1. TiNbN₂ (space group P6₃/mmc): r²SCAN formation energy -1.6 eV/atom
2. NiCr₂O₇ (space group P2₁), temperature: 300: HSE06 (remark: without scattering by spins) lattice thermal conductivity in its best direction at 300 K by the Boltzmann equation in HSE06 1.71 W/(m K), mean lattice thermal conductivity with one isotope of each element at 300 K by the Boltzmann equation in HSE06 1.38 W/(m K), lattice thermal conductivity along a at 300 K by the Boltzmann equation in HSE06 1.66 W/(m K), lattice thermal conductivity along b at 300 K by the Boltzmann equation in HSE06 1.13 W/(m K), lattice thermal conductivity along c at 300 K by the Boltzmann equation in HSE06 1.42 W/(m K)
3. Li₃P (space group Fm3̄m), temperature: 600, bands: hse06, doping: 21: Boltzmann transport with scattering in proportion to the density of states (r2SCAN's bands fitted to HSE06's, with spin-orbit coupling) Seebeck coefficient with 10²¹ electrons per cm³ at 600 K, with scattering in proportion to the density of states -32 μV/K, Seebeck coefficient with 10²¹ holes per cm³ at 600 K, with scattering in proportion to the density of states 97 μV/K
4. NaAu₃Ga₄S₈ (space group Pbam): r2SCANh volume 22 Å³/atom
5. spinel Mg₂GeO₄: HSE06 computed least direct gap 5.23 eV [observed: Mg2GeO4 (spinel, Fd-3m): optical gap 5.1 eV (film, spectroscopic ellipsometry)]
6. ordered PbSn₀.₅Ge₀.₅Te₂ (space group Cm): HSE06 magnetic moment 0.0 μB/atom
7. Bi₂HfO₄F₂ (space group I4/mmm), wavelength: 248, thickness: 2000, diameter: 80, bias: 5, gap: HSE06, bands: semilocal: AMSET (on r2SCAN's bands) mobility of electrons in the photodiode 38.9 cm²/(V s), mobility of holes in the photodiode 6.7 cm²/(V s)
8. TaMn₂B₄ (space group Immm): r²SCAN formation energy -0.6 eV/atom
9. TlGa₁₃Te₂₀ (space group R3), temperature: 300: Boltzmann equation in r2SCAN+rVV10 mean lattice thermal conductivity at 300 K by the Boltzmann equation in r2SCAN 0.60 W/(m K), lattice thermal conductivity in its worst direction at 300 K by the Boltzmann equation in r2SCAN 0.49 W/(m K), ratio of the best direction's lattice thermal conductivity to the worst's at 300 K by the Boltzmann equation in r2SCAN 1.72, mean width of the phonons, as a share of their frequency, in r2SCAN with dispersion forces at 300 K 1.8 %, share of the lattice thermal conductivity that is tunnelling between modes in r2SCAN with dispersion forces at 300 K 18 %
10. In₄Sb₃ (space group R3̄m): rev-vdW-DF2 volume 29 Å³/atom
11. KCuO2 (space group Pmmm): r2SCAN+U energy above competing phases 29 meV/atom
12. LiZnPSe₄ (101) surface (space group I4̄): r2SCAN+rVV10 (remark: perhaps lowered by a distortion) surface energy 0.5 J/m2
13. GeP₃ (space group R3̄m): r2SCAN+D4 density 3.87 g/cm³, energy above competing phases 22 meV/atom, states at Fermi level 0.20 per eV per atom
14. rock-salt ThN (space group Fm-3m), wavelength: 633, thickness: 10: r²SCAN redness a* -7, yellowness b* 49, chroma C* 49, share of sunlight that a flat surface absorbs 35 %, transmittance of daylight through a film 10 nm thick 68 %, width of the hyperbolic range of photon energy 0.00 eV
15. Cd3Ga2As2Se2S (space group Pmn21): r²SCAN electronic permittivity by r2SCAN 8.42
16. YAu₈Sc₇S₁₆ (space group Pm): r2SCANh volume 21 Å³/atom
17. Hg3IrO6 (space group R-3): r²SCAN largest atomic moment 1.01 μB, magnetisation 0.00 T, lead of parallel spins over the best other order -79 meV per magnetic atom
18. MgTi₂N₃ (space group Immm): r²SCAN bulk modulus 250 GPa
19. ZnGeP₂ (010) surface (space group Pna2₁): r²SCAN surface energy 0.8 J/m2
20. La₃MgSb₅ (space group P6₃/mcm): r²SCAN density 6.75 g/cm³, energy above competing phases 82 meV/atom, cohesive energy 3.97 eV/atom, states at Fermi level 0.60 per eV per atom
21. Mo₂GeAs (101̄1) surface (space group P6̄m2): r²SCAN surface energy 2.0 J/m2
22. ZrSiTe (space group P4/nmm): r2SCAN+D4 bulk modulus 49 GPa [observed: bulk modulus 40.9 GPa (single crystal, high-pressure single-crystal X-ray diffraction)]
23. ZrSiO₄ (space group I4₁/amd): r²SCAN electronic permittivity by r2SCAN 3.88 [observed: electronic permittivity 3.84 (zircon, above 10^12 Hz)]
24. Cu6In5AlO12 (space group P-31m): r2SCAN+U computed band gap with spin-orbit coupling 1.10 eV
25. Rb₅Cu₅O₈(O₂)₂ (space group C2/m): r2SCAN+U density 3.23 g/cm³, energy above competing phases 76 meV/atom
26. SrBiCoTiO6 (space group P4mm), (110) surface: r²SCAN surface energy 1.0 J/m2
27. BaLaNb₂O₃N₃ (space group Pmc2₁): HSE06 formation energy -2.2 eV/atom
28. BeGaAsTe (210) surface (space group Pna2₁): r2SCAN+rVV10 surface energy 0.6 J/m2
29. GeS (space group P2₁3): a learned potential, on a structure that the potential relaxed and DFT didn't volume by a learned potential, on a structure that it relaxed and DFT didn't 20.61 Å³ per atom, formation energy by a learned potential, on a structure that it relaxed and DFT didn't -0.293 eV per atom, energy above rivals by a learned potential, on a structure that it relaxed and DFT didn't 38 meV per atom [observed: GeS (Pnma): volume 20.48 Å³/atom (diffraction); GeS (orthorhombic, Pnma): formation enthalpy -69 kJ/mol]
30. Ca2N (space group R-3m): vdW-DF3-opt2 density 2.25 g/cm³, energy above competing phases -75 meV/atom, states at Fermi level 0.31 per eV per atom
31. Rh2WO6 (space group P-31m), temperature: 300: Boltzmann equation in r2SCAN mean lattice thermal conductivity in r2SCAN at 300 K 31.0 W/(m K), lattice thermal conductivity in its worst direction at 300 K by the Boltzmann equation in r2SCAN 27.86 W/(m K), ratio of the best direction's lattice thermal conductivity to the worst's at 300 K by the Boltzmann equation in r2SCAN 1.17, mean width of the phonons, as a share of their frequency, at 300 K by the Boltzmann equation in r2SCAN 0.80 %, share of the lattice thermal conductivity that is tunnelling between modes at 300 K by the Boltzmann equation in r2SCAN 1.00 %
32. MnCd₂In₄Pb₂ (space group C2/m): r²SCAN formation energy 0.1 eV/atom